RPBE predicts that cubic double perovskite Sr₂GaSbO₆ ((110)-plane biaxial strain: +1%) has a ΔE vs. the undeformed cell of 2.128 meV per atom and a mean in-plane normal stress in the tension-positive convention of 2.541 GPa.

LAK gives zincblende tantalum carbide an atomic volume of 14.3 Å³/atom. As measured, TaC (Fm-3m) has a volume of 11.04 Å³/atom (diffraction).

DFT (LDA) predicts that CdPbO₂ (space group P4mm) has a theoretical smallest valence-to-conduction band gap at the same k-point of 1.530 eV.

DFT (PBEsol) gives TlNaSn2I6 (space group P4/mmm) a crystal density of 4.489 g/cm^3, a nearest-neighbor distance averaged over all atoms of 3.287 Å, a lattice parameter along the a axis of 6.092 Å, a c-axis lattice parameter of 12.22 Å and a ⟨d⟩ from the Sn site to its 6 NNs of 3.052 Å.

HSE06@PBE predicts that Cd2TeSe (space group Cm) (+3% uniaxial strain along [010]) has a theoretical E_gap of 1.12 eV.

DFT (PBE) gives MnFeCoNi₉ (space group P4mm) a crystal density of 8.656 g/cm^3, a nearest-neighbor distance averaged over all atoms of 2.491 Å, a lattice parameter along the a axis of 3.544 Å, a c-axis lattice parameter of 10.66 Å and a ⟨d⟩ from the Co site to its 12 NNs of 2.495 Å.

DFT (LDA) gives MgScGaSnN₄ (space group Pm) an average electron effective mass of 0.24 m_e.

WC gives rock-salt InN (space group Fm-3m) an atomic volume of 12.6 Å³/atom. In the lab, InN (P63mc) shows a volume of 15.39 Å³/atom (diffraction).

rSCAN predicts that InGa₂BP₄ (space group P3m1) (P3m1 ordered phase, 10% dissimilar pairs) (remark: doubtful: it includes the strain energy of another functional's geometry) has a configurational energy relative to the ordered P3m1 structure containing 20% unlike pairs of -1.192 meV per atom.

DFT (PBEsol) predicts that CuPt-ordered InAs₀.₅Sb₀.₅ ((101̄0)-plane biaxial strain: -1%) has a theoretical E_gap of 0.00 eV. As measured, InAs0.5Sb0.5 (alloy, zinc blende, F-43m) has a band gap of 0.11 eV (film, 5 K, magneto-infrared transmission).

DFT (LDA) gives PdRh2O4 (space group Fd-3m) an atomic volume of 11.3 Å³/atom.

HSE06@PBE predicts that TaNb₂AsO₁₀ (space group Pm) (under 4 GPa pressure) has a theoretical E_gap of 1.91 eV.